Simulation summary

hexagonal Cu3TiTa3O11 in #182 / r²SCAN+U / density: 7.69 g/cm³ / energy above competing phases: 27 meV/atom
Hf2CuGa5 in P4/mmm / r2SCAN / resistivity at 300 K: 10.8 μΩ cm
tetragonal PbSeO3 in #76 / r2SCAN / density: 6.86 g/cm³ / energy above competing phases: 17 meV/atom / cohesive energy: 3.87 eV/atom [experimental value: PbSeO3 (molybdomenite, monoclinic, P21/m): density 7.12 g/cm³ (X-ray density)]
orthorhombic Sr2WO5 in #62 / r²SCANh / computed band gap: 4.20 eV [experimental value: Sr2WO5 (Pna21): band gap 4.0 eV (powder, UV-vis diffuse reflectance)]
rhombohedral YZnAsO in #166, temperature: 300 / Boltzmann equation in PET-MAD, on a structure that the potential relaxed and DFT didn't / share of the lattice thermal conductivity that is tunnelling between modes at 300 K by the Boltzmann equation in a learned potential: 3.00 % / share of the heat-carrying phonons' scattering that is by four-phonon collisions at 300 K by the Boltzmann equation in a learned potential: 7.0 % / free path beyond which half of the heat is carried at 300 K by the Boltzmann equation in a learned potential: 47.7 nm / lattice thermal conductivity along a at 300 K by the Boltzmann equation in a learned potential: 6.08 W/(m K) / lattice thermal conductivity along b at 300 K by the Boltzmann equation in a learned potential: 6.08 W/(m K) / lattice thermal conductivity along c at 300 K by the Boltzmann equation in a learned potential: 4.06 W/(m K)
orthorhombic Tl2RuO4 in #62 / r2SCAN / largest atomic moment: 0.76 μB / magnetisation: 0.00 T / lead of parallel spins over the best other order: -11 meV per magnetic atom
orthorhombic LaTaO4 in #33 / HSE06 / computed least direct gap: 4.91 eV
tetragonal ordered Mg0.5Zn0.5O in #115 / HSEsol / formation energy: -2.17 eV per atom
hexagonal Ag2PdO3(10-10) surface in #185 / r2SCAN / surface energy: 0.77 J/m²
LiGaO2 in Cm / HSE06 / formation energy: -2.08 eV per atom
Ba2NiUO6 in Fm-3m / r²SCAN+U / lowest optical vibration: 59 cm⁻¹
trigonal Ni3Hf7S14 in #147 / PBEsol / density: 7.12 g/cm³ / energy above competing phases: 25 meV/atom / states at Fermi level: 0.19 per eV per atom
triclinic RuNbO5 in #2 / HSE06 / computed band gap: 1.99 eV
tetragonal ZrNb2C3 in #139 / r2SCAN / net magnetic moment: 0.00 μB per atom
ZrAlGe2 in P4/mmm / r2SCAN / net magnetic moment: 0.00 μB per atom
monoclinic CuNi6O12(001) surface in #12 / r2SCAN / work function: 7.41 eV
monoclinic K5InSe4 in #11 / Boltzmann equation in r²SCAN+rVV10 / mean width of the phonons, as a share of their frequency, in r2SCAN with dispersion forces at 300 K: 10.0 %
triclinic Os11IrSi12 in #1 / r2SCAN / formation energy: -0.37 eV per atom
orthorhombic Re2RuB6(010) surface in #63 / r2SCAN / work function: 4.90 eV
cuprite (Cu2O) / HSE06 / strongest infrared line in HSE06: 626 cm⁻¹ / strength of the strongest infrared line in HSE06: 590 km/mol per formula unit / strength per volume of all the infrared lines in HSE06: 15.33 km/mol per Å³ / share of the strongest infrared line in the strength of all, in HSE06: 98 % / highest vibration at Γ, without the longitudinal shift, in HSE06: 626 cm⁻¹ [experimental value: highest zone-centre phonon 605 cm⁻¹ (cuprite, single crystal, infrared reflectance with Kramers-Kronig transformation)]
cubic Fe3Ni in #225 / r2SCAN / resistivity times mean free path: 8.5 10⁻¹⁶ Ω m² / resistivity times mean free path, along the best axis: 8.5 10⁻¹⁶ Ω m² / resistivity times mean free path, along the worst axis: 8.5 10⁻¹⁶ Ω m² / spin polarisation of the current, negative for the minority spin: 80 %
triclinic Sc7ZrO4 in #1 / r2SCAN / bulk modulus: 116 GPa
cubic BiTiWO6 in #216 / r²SCAN, for the best-conducting or the mean polarisation / energy of the lowest plasmon for the best-conducting or the mean polarisation: 1.79 eV
NaLiMnBi3 in P4/nmm / r²SCAN+rVV10 / density: 7.46 g/cm³ / energy above competing phases: 72 meV/atom / cohesive energy: 2.54 eV/atom / states at Fermi level: 0.54 per eV per atom